Calculated properties

Crystal	Space group	System	Functional	Remark	Result	lab value
RuRh3	P4/mmm	-	r2SCAN	-	energy of formation 0.0 eV per atom	-
AlGa4Zn3Ca2	P-4m2	-	r2SCAN	-	lattice constant a 4.113 Å; lattice constant c 11.15 Å	-
ordered CdSe0.75Te0.25	Pc	Sb dopant on a Se site (site 1 of 3), substituted fraction x = 1/12	TASK	-	largest spin moment on one atom 0.225 μB	-
MnB	I41/amd	Ni dopant on a Mn site, substituted fraction x = 1/16	LDA	-	density of states within about 0.4 eV of the Fermi level 0.770 states/eV per atom; spin polarisation near the Fermi level 26.07 %; net spin moment of the cell 23.69 μB; largest spin moment on one atom 1.660 μB	-
VWS3Se	Imm2	Cl dopant on a S site (site 2 of 3), substituted fraction x = 1/12	rVV10	-	density of states within about 0.4 eV of the Fermi level 0.368 states/eV per atom; spin polarisation near the Fermi level -6.12 %; net spin moment of the cell 0.699 μB; largest spin moment on one atom 0.316 μB	-
In6Y2La	P6/mmm	neutral Y self-interstitial, 27-atom host supercell, chemical potentials taken from the elemental phases	r²SCAN+SOC	doubtful: it includes the strain energy of another functional's geometry	defect formation energy 2.7 eV	-
ordered Sn0.5Ge0.0625Si0.4375	P-4	Ga dopant on a Sn site (site 2 of 4), substituted fraction x = 1/16	HSE06	-	calculated widest gap near the Fermi level 0.524 eV; calculated gap between filled and empty levels 0.000 eV	-
Zn4Mg6Sr	P-6m2	Pb dopant on a Mg site (12-fold site), substituted fraction x = 1/18	PET-OMat-S (machine-learned potential)	-	substitution energy 0.1 eV	-
Pd9Zr2Ge	P4/mmm	Nb dopant on a Zr site, substituted fraction x = 1/4	HSE06	doubtful: the average over energy may be far from the value at the Fermi level itself, and can even change the other way	density of states within about 0.4 eV of the Fermi level 0.275 states/eV per atom	-
delafossite CuYO2	R-3m	Co dopant on a Cu site, substituted fraction x = 1/7	HSE06	-	calculated widest gap near the Fermi level 2.977 eV; calculated gap between filled and empty levels 2.977 eV; net spin moment of the cell 2 μB; largest spin moment on one atom 2.028 μB	undoped CuYO2 (phase not stated): optical gap = 3.5 eV
ordered LaGa0.8Al0.2	P4/mmm	(101) face, 3.6 Å thick film	HSE06	-	work function 3.0 eV	-
InNa5O4	Pmmn	(010) face, 3.8 Å thick film	HISS	-	electron affinity 2.1 eV	-
Ba2ThS6	P42/nmc	(100) surface, 5.5 Å film	r²SCAN+SOC	-	calculated band gap 2.2 eV	bulk Ba2ThS6 (P42/nmc): band gap = 2.46 eV (optical measurement)
ordered Hf0.75Ti0.25Se1.5Te0.5	P2/m	Sb dopant on a Se site (next to 3 Hf), substituted fraction x = 1/24	SCAN+rVV10	-	density of states within about 0.4 eV of the Fermi level 0.312 states/eV per atom	-
Ni5PdPtFe	Pmmm	neutral missing Ni atom (next to 2 Fe, 8 Ni and 2 Pt), simulation box of 32 atoms	r²SCAN+rVV10	-	density of states within about 0.4 eV of the Fermi level 0.889 states/eV per atom; spin polarisation near the Fermi level -64.14 %; net spin moment of the cell 29.86 μB; largest spin moment on one atom 3.262 μB	-
TaSiTe	P4/nmm	Br dopant on a Te site, substituted fraction x = 1/8	TPSS	-	density of states within about 0.4 eV of the Fermi level 0.468 states/eV per atom	-
LaRhPdGa2	I-4m2	-	r2SCAN	-	density of states within about 0.4 eV of the Fermi level 0.593 states/eV per atom	-
Bi2AuTe	R-3m	-	PBEsol	doubtful: it relaxed to a cell whose proportions differ from the given one's by over 8%	lowest optical phonon at the zone centre (negative if imaginary) 65.63 cm⁻¹	-
CuF3	P6322	Ag dopant on a Cu site, substituted fraction x = 1/6	HSE06	-	calculated gap between filled and empty levels 0.000 eV	-
Zn3Ni2Sr	Cmcm	-	r2SCAN	-	calculated band gap 0.0 eV	-
NbSiSe	P4/nmm	Ga dopant on a Si site, substituted fraction x = 1/8	r²SCAN+D3(BJ)	-	density of states within about 0.4 eV of the Fermi level 0.387 states/eV per atom	-
ordered LiTa0.5Nb0.5O3	Pmm2	S dopant on an O site (next to 1 Nb), substituted fraction x = 1/18	r2SCAN	-	substitution energy 3.2 eV	-
GaCoFeSi	F-43m	-	PBEsol	-	elastic constant C44 109.3 GPa; Poisson's ratio (Hill average) 0.316; longitudinal speed of sound in a polycrystal 6.612 km/s; transverse speed of sound in a polycrystal 3.428 km/s; elastic Debye temperature 516.3 K	-
ordered PtSSe0.6Te0.4	P3m1	neutral Pt-on-Se antisite defect (site 2 of 3), simulation box of 45 atoms	rev-vdW-DF2	-	density of states within about 0.4 eV of the Fermi level 0.290 states/eV per atom	-
Ba2N2At	P-1	-	PBEsol	-	density of states within about 0.4 eV of the Fermi level 0.405 states/eV per atom	-
Zr5Ga3	I4/mcm	(101) surface, 9.5 Å film	PBEsol	-	work function 3.8 eV	-
2H-CuScO2	P63/mmc	Nb dopant on a Cu site, substituted fraction x = 1/8	r2SCAN	-	calculated gap between filled and empty levels 0.016 eV	-
Ni3Mg5O8	R-3m	neutral Ni-on-Mg antisite defect (site 1 of 3), simulation box of 32 atoms	PBEsol	-	largest spin moment on one atom 1.530 μB	-
MgPt5Ag2	C2/m	neutral Mg vacancy, 32-atom cell, from the pure elements	SevenNet-0 (machine-learned potential)	-	defect formation energy 3.3 eV	-
Sn3Y5	P63/mcm	La dopant on an Y site (15-fold site), substituted fraction x = 1/20	PBEsol	-	density of states within about 0.4 eV of the Fermi level 0.731 states/eV per atom	-
LaAu7Zn5	C2	Cu substituting for Au (next to 9 Au, 1 La and 4 Zn), 1 in 14	PBEsol	-	substitution energy 0.5 eV	-
spinel SnGe2N4	-	neutral missing Ge atom, 28-atom host supercell, chemical potentials taken from the elemental phases	HSE06	doubtful: it includes the strain energy of another functional's geometry	defect formation energy 8.4 eV	-